Q: What does TASK give for Cu2InAlSe4 in I-42m?
A: The directionally averaged hole effective mass (harmonic mean) is 0.380 m0.

Task: estimate the rev-vdW-DF2 result for rhombohedral Hf2RuAl3 in R-3m.
Answer: density of states within about 0.2 eV of the Fermi energy 0.803 states/eV per atom

Q: What does HSE give for tetragonal BaSr3Zn2 in P4mm (-1% uniaxial strain along [001]) (remark: without LO-TO splitting)?
A: The highest optical phonon frequency at Γ is 109 cm^-1.

Task: estimate the MACE-MPA-0 (machine-learned potential) result for ZnZrO3 in R3c.
Answer: GH 61.80 GPa, Young's modulus (Voigt–Reuss–Hill average) 162.6 GPa, elastic stiffness coefficient c11 256.6 GPa, elastic stiffness coefficient c12 125.1 GPa, elastic stiffness coefficient c13 95.31 GPa and elastic stiffness coefficient c33 198.6 GPa

Q: What does r²SCAN give for monoclinic Y4Si3GeO14 in Pm?
A: The maximum zone-centre vibrational frequency of the computational cell is 1029 cm^-1 and the mixing energy relative to Y2Si2O7 and Y2Ge2O7 in the P21/m structure is 3.546 meV per atom.

Q: What does PET-OMAD-S (machine-learned potential) give for tetragonal Ta2CrIr in P4/mmm (-3.6% biaxial strain in the (001) plane)?
A: The strain energy per atom is 25.34 meV per atom and the mean in-plane stress (negative in compression) is -6.152 GPa.

Q: What does DSH give for monoclinic Pd2Sn2SeS5 in Cm?
A: The calculated bandgap is 2.4 eV.

Task: estimate the GGA-PBEsol result for BaWSe4 in I41/amd (+1% biaxial strain in the (001) plane).
Answer: volume per atom 36 Å³/atom

In experiments on unstrained Pt (Fm-3m), the plasma energy is 5.1 eV and the plasma energy is 5.15 eV (Drude fit by eye to infrared optical constants).
Q: What does GGA-PBEsol give for Pt in Fm-3m (+1% uniaxial strain along [001])?
A: The density of states within about 0.2 eV of the Fermi energy is 1.773 states/eV per atom, the mean magnitude of the group velocity on the Fermi surface is 4.348 10⁵ m/s, the unscreened plasma energy averaged over polarisation directions is 8.860 eV, the Drude ħω_p (ab-plane component) is 8.867 eV, the intraband plasma frequency ωp (E ∥ c) is 8.848 eV and the directionally averaged resistivity–mean free path product is 3.454 10⁻¹⁶ Ω m².

Q: What does N12 give for ZnAl2Te4 in I-4?
A: The volume per atom is 30 Å³/atom.

Task: estimate the DFT-LDA result for BiSbV2O8 in P2 (+3% biaxial strain in the (100) plane).
Answer: strain energy per atom 7.772 meV per atom and mean in-plane stress (negative in compression) 2.754 GPa

Q: What does r²SCAN give for rhombohedral HfMn3CuZn in R3m?
A: The density of states within about 0.4 eV of the Fermi energy is 0.885 states/eV per atom, the maximum zone-centre vibrational frequency of the computational cell is 345.9 cm^-1 and the mixing energy relative to HfCu4Zn and HfMn4Zn in the F-43m structure is 63.35 meV per atom.

Task: estimate the GGA-PBEsol result for orthorhombic VW in Cmme (on the lattice of TaW).
Answer: density of states within about 0.2 eV of the Fermi energy 1.092 states/eV per atom and mean magnitude of the group velocity on the Fermi surface 3.662 10⁵ m/s

Q: What does r2SCAN+rVV10 give for In2PbGeTe2 in Cm?
A: The volume per atom is 34 Å³/atom.

Q: What does PET-MAD-S 1.6 (machine-learned potential) give for trigonal Mo2C in P-3m1 (remark: without LO-TO splitting)?
A: The highest optical phonon frequency at Γ is 612 cm^-1.

Q: What does r²SCAN give for rhombohedral Ag2InBiCl6 in R3?
A: The volume per atom is 28 Å³/atom.

Q: What does MS1 give for tetragonal RuCo2Al3 in P4/mmm?
A: The volume per atom is 12 Å³/atom.

Q: What does DFT-LDA give for Mg2Cd4SeTe5 in P3m1?
A: The formation energy from the elements is -0.5 eV per atom.

Q: What does HSE give for monoclinic KMgCuS2 in P2/c (at 4.5 GPa)?
A: The minimum optical phonon frequency ω_min at the Γ point (imaginary modes negative) is 46.10 cm^-1.

Q: What does SOGGA give for cubic Ca2PdAu in Fm-3m (+1% biaxial strain in the (110) plane, other dimensions held) (remark: without LO-TO splitting)?
A: The highest optical phonon frequency at Γ is 216 cm^-1.

Task: estimate the DFT-LDA result for orthorhombic Cu2CdSnS2Te2 in Fmm2 (remark: doubtful: it includes the strain energy of another functional's geometry).
Answer: formation energy from the elements -0.3 eV per atom

Task: estimate the GGA-PBEsol result for LuAlSi2O7 in C2.
Answer: volume per atom 11 Å³/atom

Task: estimate the WC result for A15 Mo3Al.
Answer: volume per atom 15 Å³/atom

Task: estimate the HSE result for rhombohedral Ga3AlPAs3 in R3m (-2.4% biaxial strain in the (11-20) plane).
Answer: calculated min. direct gap 1.754 eV, strain energy per atom 13.86 meV per atom and mean in-plane stress (negative in compression) -4.238 GPa

Task: estimate the r2SCAN+rVV10 result for rhombohedral PbGe3 in R-3m.
Answer: formation energy from the elements 0.2 eV per atom

Task: estimate the rev-vdW-DF2 result for Y2RuNi in P4/mmm (remark: doubtful).
Answer: mean magnitude of the group velocity on the Fermi surface 4.009 10⁵ m/s

Task: estimate the GFN1-xTB (tight binding) result for rhombohedral B2NP in R3m (+1.5% biaxial strain in the (10-10) plane).
Answer: volume per atom 9 Å³/atom

Q: What does GGA-PBEsol give for orthorhombic Mg2In in Immm?
A: The formation energy from the elements is -0.1 eV per atom.

Q: What does PET-OMAD-S (machine-learned potential) give for Ga4AlAs3N2 in C2 (at 4 GPa) (remark: without LO-TO splitting)?
A: The highest optical phonon frequency at Γ is 617 cm^-1.

Q: What does Stillinger-Weber (force field) give for monoclinic Cd3Hg3Se2Te4 in Cm (-1.2% uniaxial strain along [010])?
A: The minimum optical phonon frequency ω_min at the Γ point (imaginary modes negative) is 40.26 cm^-1.

Q: What does r²SCAN give for orthorhombic Ca3SSe2 in Immm?
A: The K0 is 55 GPa.

Task: estimate the PET-OMAD-S (machine-learned potential) result for orthorhombic W2Ru3Ag3 in Amm2.
Answer: minimum optical phonon frequency ω_min at the Γ point (imaginary modes negative) 81.10 cm^-1